hexagonal CoGe [P6/mmm] / DFT-PBE / atomic volume: 13.9 Å3/atom
orthorhombic UFeSi [Pnma] / DFT-r2SCAN / atomic volume: 16.5 Å3/atom [lab value: volume 16.23 Å³/atom (diffraction)]
Cr3V16O18F2 [P-1] / r2SCAN+U / atomic volume: 10.4 Å3/atom
hexagonal SrCaPb [P-62m], spin-unpolarized / DFT-r2SCAN / atomic volume: 35.9 Å3/atom [lab value: SrCaPb (Pnma): volume 35.84 Å³/atom (diffraction)]
hexagonal ErGa<sub>2</sub> [P6/mmm] / DFT-PBE / atomic volume: 20.6 Å3/atom [lab value: volume 20.26 Å³/atom (diffraction)]
tetragonal B<sub>2</sub>SO<sub>6</sub> [I-42d] / DFT-PBE / atomic volume: 10.3 Å3/atom
tetragonal ThFe<sub>2</sub>Si<sub>2</sub> [I4/mmm] / DFT-r2SCAN / atomic volume: 16.4 Å3/atom
PbTiSiO5 [Fmmm] / DFT-r2SCAN / atomic volume: 14.4 Å3/atom